Au2In6Sn (space group P-3m1, #164) (ordered P-3m1 structure with 33% unlike-atom pairs) was studied in DFT (LDA) (remark: doubtful), where its density of electronic states g(E) within roughly 0.4 eV on either side of the Fermi level equals 0.346 states/eV per atom. hexagonal InGaO3 (space group P6_3/mmc, #194) was studied in DFT (r2SCAN), where its electron band mass equals 0.22 m₀. Within MACE-MPA-0 (machine-learned potential), LaNi3B2 (space group P6/mmm, #191) is found to have a GH of 84.37 GPa, a Hill Young's modulus EH of 218.7 GPa, a C11 of 286.9 GPa, a C12 of 86.35 GPa, a C13 of 139.6 GPa and a C33 of 317.9 GPa. lead titanate (space group Pm-3m, #221) (in the PbZrO3 lattice) was studied in PET-OMAD-S (machine-learned potential), where its compression modulus equals 86 GPa. As measured, unstrained PbTiO3 (tetragonal perovskite, P4mm) has a bulk modulus of 82.4 GPa (powder, 298 K, Birch-Murnaghan fit, K0' fixed at 4, diamond-anvil X-ray diffraction). In3ScAl2N6 (space group P31m, #157) was studied in DFT-PBE, where its theoretical minimum direct band gap equals 1.363 eV. Within MACE-MPA-0 (machine-learned potential), rock salt gadolinium nitride is found to have a volume of 16 Å³/atom. In the lab, it shows a volume of 15.62 Å³/atom (diffraction). Within DFT-PBE, B2 ScAl (biaxial ε∥ = -1.2%, (001) plane) is found to have a density of electronic states g(E) within roughly 0.2 eV on either side of the Fermi level of 0.427 states/eV per atom, a Fermi velocity averaged over the Fermi surface of 4.558 10⁵ m/s, an elastic strain energy of 0.929 meV atom⁻¹ and a ⟨σ∥⟩ (tension positive) of -0.624 GPa. RuPdNi2Ge4 (space group Pm, #6) was studied in BLYP, where its volume equals 16 Å³/atom. Within PET-OMAD-S (machine-learned potential), scheelite-type silver pertechnetate (space group I4_1/a, #88) (uniaxial strain ε = +2% along [001]) is found to have a volume of 13 Å³/atom. When unstrained AgTcO4 (I41/a) is measured, the volume is 13.84 Å³/atom (100 K, diffraction). Within DFT-PBE, YFe3Al9 (space group C2/m, #12) is found to have a maximum spin magnetic moment on a single atom of 1.470 μ_B. BaSrZr2O6 (space group Amm2, #38) (biaxial ε∥ = +2%, (001) plane) was studied in rigid-ion Morse (force field) (remark: doubtful), where its elastic strain energy equals 11.64 meV atom⁻¹ and its ⟨σ∥⟩ (tension positive) equals 6.186 GPa. barium aluminum tantalate (space group Fm-3m, #225) was studied in DFT-PBEsol, where its GH equals 106.6 GPa, its Hill Young's modulus EH equals 266.1 GPa, its Poisson's ratio (Voigt–Reuss–Hill average) equals 0.247, its longitudinal sound velocity vl (polycrystalline) equals 6.432 km s⁻¹ and its polycrystalline shear wave velocity equals 3.726 km s⁻¹. Within PET-OMat-S (machine-learned potential), elpasolite CLYC (uniaxial strain ε = -1.6% along [001]) is found to have a volume of 30 Å³/atom. Measurements on unstrained Cs2LiYCl6 (Fm-3m) find a volume of 28.82 Å³/atom (diffraction). An atomically thin sheet of ZrTe2I2 was studied in HSE06@PBE, where its VBM depth below vacuum equals 5.7 eV. Nd3GdAl4O12 (space group Pm) was studied in PBE+U, where its volume equals 11 Å³/atom. Within DFT-PBEsol, PtNiAl3 (space group P3m1, #156) (biaxial ε∥ = -1.5%, (11-20) plane) is found to have a volume of 14 Å³/atom. Within DFT-PBE, CoBi2GeO6 (space group R3, #146) is found to have a magnetic moment per atom of 0.3 μB per atom. Within DFT-PBE, FePt2Ni9 (space group P4/mmm, #123) (uniaxial [001] strain of +2%, laterally clamped) is found to have an average distance from each atom to its closest neighbor of 2.539 angstrom, a minimum first-shell coordination distance d_min of Ni of 2.516 angstrom and a maximum distance from Ni to its first-shell neighbors of 2.641 angstrom. Within DFT (LDA), HfSn2O6 (space group I4/mmm) is found to have a volume of 11 Å³/atom. BaSrHfTiO6 (space group F-43m, #216) was studied in DFT-PBEsol (remark: without LO-TO splitting), where its maximum zone-center phonon frequency (no LO-TO splitting) equals 820 cm^-1. Within DFT-PBE, TeMoO6 (space group P4/mmm, #123) is found to have a volume of 14 Å³/atom. Li2MgMn3O8 (space group R-3m, #166) (biaxial ε∥ = -1.6%, (0001) plane) was studied in DFT-PBE, where its maximum spin magnetic moment on a single atom equals 2.772 μ_B, its elastic strain energy equals 5.400 meV atom⁻¹ and its ⟨σ∥⟩ (tension positive) equals -5.080 GPa. In the lab, unstrained Li2MgMn3O8 (cation-ordered cubic spinel, P4332) shows an ordered moment of 3 μB (powder, for Mn, 1.8 K, SQUID magnetisation isotherm up to 7 T). Sn3GeO8 (space group Immm) (+0.5% biaxial strain in the (100) plane) was studied in DFT (r2SCAN), where its theoretical band gap equals 1.7 eV. GdAl12Pb16 (space group I-43m, #217) was studied in PBE+U, where its lattice constant a equals 11.52 angstrom. LiGa2 (space group Fm-3m, #225) was studied in r2SCAN+D3(BJ), where its density of electronic states g(E) within roughly 0.2 eV on either side of the Fermi level equals 0.335 states/eV per atom and its Fermi velocity averaged over the Fermi surface equals 12.85 10⁵ m/s. Pt3Fe (space group C2/m, #12) was studied in DFT-PBE (remark: not the ground state), where its magnetic moment per atom equals 1.0 μB per atom. Measurements on Pt3Fe (disordered fcc, Fm-3m) find a saturation moment per atom of 1 μB (disordered by cold working, low temperature). Within rigid-ion Morse (force field), BST50 (space group Imm2, #44) (biaxial ε∥ = +2.4%, (010) plane) (remark: doubtful) is found to have an elastic strain energy of 9.472 meV atom⁻¹ and a ⟨σ∥⟩ (tension positive) of 4.929 GPa. Ba2ZrTiO6 (space group P4/mmm, #123) was studied in PW91, where its volume equals 14 Å³/atom. Within WC, an atomically thin sheet of MoVS4 (uniaxially strained in-plane by +2%, normal to a shortest lattice vector, remaining dimensions unchanged) is found to have a density of electronic states g(E) within roughly 0.2 eV on either side of the Fermi level of 0.512 states/eV per atom. CuIn2SnO6 (space group P-6m2, #187) (10 GPa) was studied in r2SCAN+rVV10, where its maximum spin magnetic moment on a single atom equals 0.718 μ_B. olivine magnesium orthosilicate (6 GPa) was studied in HSE06@PBE, where its theoretical minimum direct band gap equals 6.944 eV. In experiments on Mg2SiO4 (forsterite, Pnma) at ambient pressure, the band gap is 8.7 eV (300 K, normal-incidence specular reflectance). Within DFT-PBEsol, an atomically thin sheet of W3S4Se2 is found to have a theoretical minimum direct band gap of 1.868 eV.